At the HSEsol level, Mg2ZnS3 [Cmc21] shows a theoretical minimum direct band gap of 4.11 eV, a density of 2.73 g/cm3 and a signed distance to the hull of all other phases (positive above) of 43 meV per atom.

According to hybrid DFT (HSE06), V2O5 [C2] has a theoretical minimum direct band gap of 2.49 eV. In the lab, V2O5 (Pmmn) shows a smallest direct gap of 2.3 eV (powder, diffuse reflectance).

According to hybrid DFT (HSE06), ordered Hg0.25Zn0.75S [P-43m] has a theoretical minimum direct band gap of 2.43 eV and a theoretical band gap including spin-orbit coupling of 2.41 eV.

According to hybrid DFT (HSE06), ScGaO3 [C2/m] has a theoretical minimum direct band gap of 5.33 eV and a theoretical band gap including spin-orbit coupling of 5.33 eV.